compound & space group & functional & remark & result & experiment \\
\hline
monoclinic GaSc2PO7 & Cm & DFT (LDA) & - & ρ 3.901 g/cm^3; mean NN distance 1.719 Å; unit-cell parameter a 6.492 Å; cell length b 8.499 Å; c-axis lattice parameter 4.798 Å; lattice parameter β (conventional cell) 103.3 deg & - \\
Bi2ScTiO6 & R3 & DFT-PBEsol & - & ρ 7.951 g/cm^3; mean NN distance 2.077 Å; unit-cell parameter a 5.746 Å; c-axis lattice parameter 13.30 Å; mean separation ⟨d⟩ between scandium and its 6 closest neighbors 2.108 Å; mean separation ⟨d⟩ between titanium and its 6 closest neighbors 2.019 Å & - \\
tetragonal Tl2Te5 & I4/m & DFT-PBEsol & - & ρ 7.431 g/cm^3; mean NN distance 2.910 Å; unit-cell parameter a 7.965 Å; c-axis lattice parameter 7.374 Å; mean separation ⟨d⟩ between thallium and its 4 closest neighbors 2.894 Å & - \\
monoclinic NbHfO4 & Pc & DFT-PBE & - & ρ 8.185 g/cm^3; mean NN distance 2.074 Å; unit-cell parameter a 5.104 Å; cell length b 5.140 Å; c-axis lattice parameter 5.298 Å; lattice parameter β (conventional cell) 101.7 deg & - \\
rhombohedral AlTiO3 & R3c & DFT-PBEsol & - & ρ 4.311 g/cm^3; mean NN distance 1.898 Å; unit-cell parameter a 4.959 Å; c-axis lattice parameter 13.33 Å; mean separation ⟨d⟩ between aluminum and its 6 closest neighbors 1.932 Å; mean separation ⟨d⟩ between titanium and its 6 closest neighbors 2.040 Å & - \\
orthorhombic Hf8C5N & C222 & DFT-PBE & - & ρ 12.63 g/cm^3; mean NN distance 2.268 Å; unit-cell parameter a 6.514 Å; cell length b 9.308 Å; c-axis lattice parameter 6.513 Å; mean separation ⟨d⟩ between nitrogen and its 6 closest neighbors 2.314 Å & - \\
rhombohedral RuAl & R-3m & DFT-PBEsol & - & ρ 8.066 g/cm^3; mean NN distance 2.576 Å; mean separation ⟨d⟩ between aluminum and its 8 closest neighbors 2.577 Å & RuAl (CsCl type (B2), Pm-3m): density 7.87 g/cm³ (theoretical density) \\
TaAsO5 & P4/nmm & DFT-PBE & - & ρ 6.007 g/cm^3; unit-cell parameter a 6.827 Å; mean separation ⟨d⟩ between tantalum and its 5 closest neighbors 1.976 Å & - \\
cubic Pb3CdCs4Br12 & Im-3m & DFT-r2SCAN & - & ρ 4.638 g/cm^3; mean NN distance 3.122 Å; unit-cell parameter a 11.68 Å; mean separation ⟨d⟩ between lead and its 6 closest neighbors 2.958 Å; mean separation ⟨d⟩ between cadmium and its 6 closest neighbors 2.805 Å & - \\
Ga4AsN3 & P-43m & DFT-PBEsol & - & ρ 5.946 g/cm^3; mean NN distance 2.053 Å; unit-cell parameter a 4.799 Å; mean separation ⟨d⟩ between arsenic and its 4 closest neighbors 2.272 Å; mean separation ⟨d⟩ between nitrogen and its 4 closest neighbors 2.022 Å & - \\
LiAg3 & Pm-3m & DFT-PBEsol & - & ρ 8.619 g/cm^3; mean NN distance 2.824 Å; unit-cell parameter a 3.993 Å; mean separation ⟨d⟩ between lithium and its 12 closest neighbors 2.824 Å; mean separation ⟨d⟩ between silver and its 12 closest neighbors 2.824 Å & - \\
monoclinic PtWTa2SiGe3 & Pm & DFT-PBE & - & ρ 12.63 g/cm^3; mean NN distance 2.545 Å; unit-cell parameter a 4.827 Å; cell length b 4.417 Å; c-axis lattice parameter 6.170 Å; lattice parameter β (conventional cell) 99.48 deg & - \\
Mg4SSeTe2 & Pmm2 & DFT-PBEsol & - & ρ 3.374 g/cm^3; mean NN distance 2.581 Å; unit-cell parameter a 4.336 Å; cell length b 8.685 Å; c-axis lattice parameter 6.057 Å; mean separation ⟨d⟩ between magnesium and its 4 closest neighbors 2.651 Å & - \\
hexagonal CoMg2 & P6222 & DFT-PBEsol & - & ρ 3.579 g/cm^3; mean NN distance 2.613 Å; unit-cell parameter a 5.094 Å; c-axis lattice parameter 13.32 Å; mean separation ⟨d⟩ between cobalt and its 10 closest neighbors 2.629 Å & - \\
trigonal Sc3Ga2B4Al3N12 & P3 & DFT-r2SCAN & - & ρ 3.991 g/cm^3; mean NN distance 1.727 Å; unit-cell parameter a 5.234 Å; c-axis lattice parameter 9.935 Å; mean separation ⟨d⟩ between gallium and its 4 closest neighbors 2.015 Å; mean separation ⟨d⟩ between boron and its 4 closest neighbors 1.680 Å & - \\
triclinic Sn4S3O5 & P1 & DFT-PBE & - & ρ 5.475 g/cm^3; mean NN distance 2.169 Å; unit-cell parameter a 5.261 Å; cell length b 5.724 Å; c-axis lattice parameter 6.609 Å; mean separation ⟨d⟩ between oxygen and its 3 closest neighbors 2.202 Å & - \\
rhombohedral GaScO3 & R32 & DFT-PBEsol & - & ρ 5.081 g/cm^3; mean NN distance 1.992 Å; unit-cell parameter a 5.145 Å; c-axis lattice parameter 13.91 Å; mean separation ⟨d⟩ between scandium and its 6 closest neighbors 2.107 Å & - \\
sulvanite-type copper tantalum selenide & P-43m & DFT-r2SCAN & - & ρ 6.262 g/cm^3; mean NN distance 2.447 Å; unit-cell parameter a 5.670 Å; mean separation ⟨d⟩ between selenium and its 4 closest neighbors 2.449 Å & a = 5.654 Å (powder) \\
monoclinic Pt2Ni2GeSi3 & Pm & DFT-PBE & - & ρ 9.669 g/cm^3; mean NN distance 2.397 Å; unit-cell parameter a 5.466 Å; cell length b 3.544 Å; c-axis lattice parameter 5.891 Å; lattice parameter β (conventional cell) 90.55 deg & - \\
Ta3VO8 & C222 & DFT-PBEsol & doubtful & ρ 8.786 g/cm^3; mean NN distance 1.974 Å; unit-cell parameter a 5.614 Å; cell length b 8.658 Å; c-axis lattice parameter 5.614 Å; mean separation ⟨d⟩ between tantalum and its 6 closest neighbors 2.020 Å & - \\
monoclinic Ge8S4TeSe3 & Cm & rev-vdW-DF2 & - & ρ 4.860 g/cm^3; mean NN distance 2.518 Å; unit-cell parameter a 8.804 Å; cell length b 7.660 Å; c-axis lattice parameter 10.88 Å; lattice parameter β (conventional cell) 90.01 deg & - \\
SiGe3 & Cc & DFT-PBE & - & ρ 4.879 g/cm^3; mean NN distance 2.432 Å; unit-cell parameter a 9.791 Å; cell length b 6.945 Å; c-axis lattice parameter 6.942 Å; lattice parameter β (conventional cell) 134.8 deg & - \\
tetragonal Si5GeC2 & I-42m & DFT-PBEsol & - & ρ 3.324 g/cm^3; mean NN distance 2.059 Å; unit-cell parameter a 4.838 Å; c-axis lattice parameter 10.12 Å; mean separation ⟨d⟩ between germanium and its 2 closest neighbors 2.318 Å; mean separation ⟨d⟩ between silicon and its 2 closest neighbors 2.039 Å & - \\
Sn3WO8 & Immm & DFT-r2SCAN & - & ρ 7.669 g/cm^3; mean NN distance 2.021 Å; unit-cell parameter a 6.509 Å; cell length b 6.657 Å; c-axis lattice parameter 6.675 Å; mean separation ⟨d⟩ between tin and its 6 closest neighbors 2.086 Å & - \\
Zn2TeSe & P-4m2 & DFT-PBEsol & - & ρ 5.576 g/cm^3; mean NN distance 2.507 Å; mean separation ⟨d⟩ between tellurium and its 4 closest neighbors 2.600 Å; mean separation ⟨d⟩ between selenium and its 4 closest neighbors 2.476 Å & - \\
Hf4SiGe3O16 & P-43m & DFT-PBE & - & ρ 3.355 g/cm^3; mean NN distance 1.756 Å; unit-cell parameter a 8.443 Å; mean separation ⟨d⟩ between silicon and its 4 closest neighbors 1.638 Å; mean separation ⟨d⟩ between germanium and its 4 closest neighbors 1.749 Å & - \\
rhombohedral GaAlBiYO6 & R3 & DFT-PBEsol & - & ρ 7.410 g/cm^3; mean NN distance 1.994 Å; unit-cell parameter a 5.381 Å; c-axis lattice parameter 13.15 Å; mean separation ⟨d⟩ between bismuth and its 6 closest neighbors 2.392 Å; mean separation ⟨d⟩ between yttrium and its 6 closest neighbors 2.334 Å & - \\
monoclinic GeHf2SnSi2N8 & Pm & DFT-PBEsol & - & ρ 6.176 g/cm^3; mean NN distance 1.846 Å; unit-cell parameter a 8.208 Å; cell length b 3.178 Å; c-axis lattice parameter 8.251 Å; lattice parameter β (conventional cell) 116.5 deg & - \\
trigonal Cu4NaS2O2 & P3m1 & DFT-PBE & - & ρ 4.765 g/cm^3; mean NN distance 2.099 Å; unit-cell parameter a 3.643 Å; c-axis lattice parameter 11.32 Å; mean separation ⟨d⟩ between sulfur and its 4 closest neighbors 2.157 Å; mean separation ⟨d⟩ between oxygen and its 4 closest neighbors 2.127 Å & - \\
WRuIr2O8 & P2/m & DFT-PBE & - & ρ 9.954 g/cm^3; mean NN distance 1.972 Å; unit-cell parameter a 4.624 Å; cell length b 3.107 Å; c-axis lattice parameter 9.261 Å; lattice parameter β (conventional cell) 90.83 deg & - \\
cubic SnCd4SiO8 & F-43m & DFT-PBEsol & - & ρ 6.685 g/cm^3; mean NN distance 1.947 Å; unit-cell parameter a 8.962 Å; mean separation ⟨d⟩ between tin and its 4 closest neighbors 1.966 Å; mean separation ⟨d⟩ between silicon and its 4 closest neighbors 1.682 Å & - \\
Cd2Zn8Te5SSe4 & Pm & DFT (LDA) & - & ρ 5.735 g/cm^3; mean NN distance 2.464 Å; unit-cell parameter a 7.147 Å; cell length b 4.142 Å; c-axis lattice parameter 17.12 Å; lattice parameter β (conventional cell) 97.99 deg & - \\